Calculated properties

compound, symmetry, experiment, functional, volume [A^3/atom]
tetragonal calcium nickel nitride, "P42/mmc, tetragonal", volume = 14.98 Å³/atom (diffraction), DFT-r2SCAN, 15
NaCl-type lanthanum monoselenide, -, volume = 27.60 Å³/atom (diffraction), DFT-PBE, 28
orthorhombic Mg4Rh3PtGa, "Amm2, orthorhombic", -, DFT-r2SCAN, 15
orthorhombic YTeBr, "Pmmn, orthorhombic", -, rev-vdW-DF2, 34
L21 Co2MnSi, -, volume = 11.09 Å³/atom (diffraction), DFT-r2SCAN, 11
NaZr2Cd2C, P-3m1, -, DFT-r2SCAN, 21
PdAuZnGa, P4/nmm, -, DFT-PBE, 16
tetragonal LaIrZnGeSb, "P4/nmm, tetragonal", -, DFT-r2SCAN, 21
orthorhombic cesium strontium iodide, "Cmcm, orthorhombic", -, r2SCAN+rVV10, 46
pyrite-type platinum diphosphide, "Pa-3, cubic", volume = 15.40 Å³/atom (diffraction), DFT-r2SCAN, 16
cubic PtGaSi, "F-43m, cubic", -, DFT-r2SCAN, 17
monoclinic Mo2O5Cl2, "C2, monoclinic", -, r2SCAN+D4, 17
gahnite (zinc aluminate), -, volume = 9.44 Å³/atom (diffraction), PBE0, 9
Ni2Pu3B2N3, I4/mmm, -, DFT-r2SCAN, 12
rhombohedral Th2CN, "R-3m, rhombohedral", -, DFT-PBE, 18
monoclinic Na3Al3(PO4)4, "P21/c, monoclinic", -, DFT-r2SCAN, 12